{"formula": "cubic Ba2BiTaO6", "sg": "Fm-3m", "case": "-1% uniaxial strain along [001]", "xc": "DFT (PBE)", "density [g/cm³]": 7.775, "mean distance to the nearest neighbour [Å]": 2.242, "shortest distance from O to its first shell of neighbours [Å]": 1.989, "longest distance from O to its first shell of neighbours [Å]": 2.006, "mean transverse strain [%]": 0.212}
{"formula": "BAlP2", "sg": "P3m1", "xc": "DFT (PBEsol)", "density [g/cm³]": 2.625, "mean distance to the nearest neighbour [Å]": 2.080, "lattice constant a [Å]": 3.488, "lattice constant c [Å]": 5.989, "mean distance from the B site to its 4 nearest neighbours [Å]": 2.072}
{"formula": "Cu3Au-type Ag3Au", "xc": "DFT (PBEsol)", "density [g/cm³]": 12.97, "mean distance to the nearest neighbour [Å]": 2.867, "lattice constant a [Å]": 4.055, "mean distance from the Au site to its 12 nearest neighbours [Å]": 2.867}
{"formula": "V2Cl", "sg": "C222", "xc": "r2SCAN meta-GGA", "density [g/cm³]": 5.064, "mean distance to the nearest neighbour [Å]": 2.388, "lattice constant a [Å]": 3.217, "lattice constant b [Å]": 4.919, "lattice constant c [Å]": 5.691, "mean distance from the Cl site to its 4 nearest neighbours [Å]": 2.476}
{"formula": "PtHfSe4", "sg": "P2/m", "xc": "PBE+D3(BJ)", "density [g/cm³]": 8.520, "mean distance to the nearest neighbour [Å]": 2.574, "lattice constant a [Å]": 5.895, "lattice constant b [Å]": 3.738, "lattice constant c [Å]": 6.102, "β of the conventional cell [°]": 92.19}
{"formula": "Al2Ta3C3Si2", "sg": "R3m", "xc": "DFT (PBEsol)", "density [g/cm³]": 8.970, "mean distance to the nearest neighbour [Å]": 2.234, "lattice constant a [Å]": 3.077, "lattice constant c [Å]": 46.66, "mean distance from the Al site to its 3 nearest neighbours [Å]": 2.051}
{"formula": "BiCl3", "sg": "P-31m", "measured": "BiCl3 (Pna21): density = 4.75 g/cm³ (printed as specific gravity)", "xc": "PBE+D3(BJ)", "density [g/cm³]": 4.191, "mean distance to the nearest neighbour [Å]": 2.741, "lattice constant a [Å]": 6.927, "lattice constant c [Å]": 6.014, "mean distance from the Cl site to its 2 nearest neighbours [Å]": 2.741}
{"formula": "MoLaNaO5", "sg": "P4/nmm", "xc": "DFT (PBEsol)", "density [g/cm³]": 4.453, "mean distance to the nearest neighbour [Å]": 2.044, "lattice constant a [Å]": 5.694, "lattice constant c [Å]": 7.769, "mean distance from the Na site to its 4 nearest neighbours [Å]": 2.851}
{"formula": "tetragonal perovskite NbSrO3", "sg": "I4/mcm", "xc": "DFT (PBEsol)", "density [g/cm³]": 5.882, "mean distance to the nearest neighbour [Å]": 2.146, "lattice constant a [Å]": 5.653, "lattice constant c [Å]": 8.074, "shortest distance from Nb to another atom [Å]": 2.016}
{"formula": "bcc wolfram", "measured": "density = 19.3 g/cm³ (bcc, wire), a = 3.165 Å (bcc, 298 K)", "xc": "DFT (PBEsol)", "density [g/cm³]": 19.41, "mean distance to the nearest neighbour [Å]": 2.734, "lattice constant a [Å]": 3.157, "mean distance from the W site to its 8 nearest neighbours [Å]": 2.734}
{"formula": "2H-aluminium phosphide", "measured": "AlP (cubic, F-43m): density = 2.4 g/cm³ (300 K)", "xc": "DFT (PBEsol)", "density [g/cm³]": 2.351, "mean distance to the nearest neighbour [Å]": 2.367, "lattice constant a [Å]": 3.862, "lattice constant c [Å]": 6.340, "mean distance from the Al site to its 4 nearest neighbours [Å]": 2.369}
{"formula": "GeHf2N4", "sg": "Pm", "xc": "DFT (PBEsol)", "density [g/cm³]": 7.726, "mean distance to the nearest neighbour [Å]": 1.938, "lattice constant a [Å]": 8.275, "lattice constant b [Å]": 3.358, "lattice constant c [Å]": 8.307, "β of the conventional cell [°]": 115.3}
{"formula": "B4N3Sb", "sg": "P-6m2", "xc": "rev-vdW-DF2", "density [g/cm³]": 3.377, "mean distance to the nearest neighbour [Å]": 1.735, "lattice constant a [Å]": 3.004, "mean distance from the Sb site to its 3 nearest neighbours [Å]": 1.735}
{"formula": "SnO2 (stannic oxide)", "sg": "C2/c", "measured": "SnO2 (P42/mnm): density = 7 g/cm³ (288 to 298 K)", "xc": "DFT (PBE)", "density [g/cm³]": 4.962, "mean distance to the nearest neighbour [Å]": 1.978, "lattice constant a [Å]": 10.01, "lattice constant b [Å]": 5.585, "lattice constant c [Å]": 7.411, "β of the conventional cell [°]": 103.2}
{"formula": "NbPt2", "sg": "Immm", "measured": "a = 2.801, b = 3.951, c = 8.459 Å (diffraction, on the paper's own axes)", "xc": "DFT (PBEsol)", "density [g/cm³]": 17.21, "mean distance to the nearest neighbour [Å]": 2.784, "lattice constant a [Å]": 2.788, "lattice constant b [Å]": 3.954, "lattice constant c [Å]": 8.456, "mean distance from the Nb site to its 12 nearest neighbours [Å]": 2.798}
{"formula": "PbZrO3 (lead zirconium oxide)", "sg": "I4/m", "measured": "PbZrO3 (Pbam): density = 8.3 g/cm³", "xc": "DFT (PBE)", "density [g/cm³]": 6.385, "mean distance to the nearest neighbour [Å]": 2.039, "lattice constant a [Å]": 13.44, "lattice constant c [Å]": 3.992, "mean distance from the Zr site to its 4 nearest neighbours [Å]": 2.025}